DFT (r2SCAN) gives scandium magnesium germanide (ScMgGe) (Pnma) an asymptotic Curie temperature of 118 K.
DFT (r2SCAN) predicts that MgCoSb (R-3m) has an asymptotic Curie temperature of -222 K.
DFT (r2SCAN) predicts that MgRuO4 (P2/c) (remark: With all its spins parallel, the crystal lies 55 meV per spin above this order in r2SCAN, which is far more than in the model. So its spins don't follow the model, and none of these values can be relied on) has an asymptotic Curie temperature of -102 K.
DFT (r2SCAN) gives yttrium manganese carbide (Y<sub>2</sub>Mn<sub>2</sub>C<sub>3</sub>) (C2/m) an asymptotic Curie temperature of -160 K and a smallest spin wave velocity of 43 km s⁻¹.
DFT (r2SCAN) predicts that intermetallic VAuGa<sub>2</sub> (P4/mmm) has an asymptotic Curie temperature of -430 K.
DFT (r2SCAN) predicts that strontium iron ruthenium oxide (Sr<sub>4</sub>Fe<sub>3</sub>RuO<sub>12</sub>) (P4/mmm) has an asymptotic Curie temperature of 164 K.
DFT (r2SCAN) predicts that chromium tin selenide (Cr<sub>4</sub>SnSe<sub>8</sub>) (F-43m) has an asymptotic Curie temperature of 285 K.
r2SCAN+U+rVV10 gives copper germanate (CuGeO<sub>3</sub>) (C2/m) an asymptotic Curie temperature of -23 K.
DFT (r2SCAN) gives calcium iron nickel germanide (CaFeNiGe<sub>2</sub>) (I-4m2) an asymptotic Curie temperature of -128 K.
DFT (r2SCAN) gives intermetallic MoFeAl<sub>2</sub> (P4/mmm) (remark: With all its spins parallel, the crystal lies 38 meV per spin above this order in r2SCAN, which is far more than in the model. So its spins don't follow the model, and none of these values can be relied on) an asymptotic Curie temperature of 3110 K.
DFT (r2SCAN) predicts that CuMn3O8 (R-3m) has an asymptotic Curie temperature of -26 K.
r2SCAN+U predicts that cesium europium bromide (CsEuBr<sub>3</sub>) (Pnma) has an asymptotic Curie temperature of -6.0 K. Experimentally, it has a Curie-Weiss temperature of -4.57 K (from the magnetic susceptibility, on a powder or polycrystal).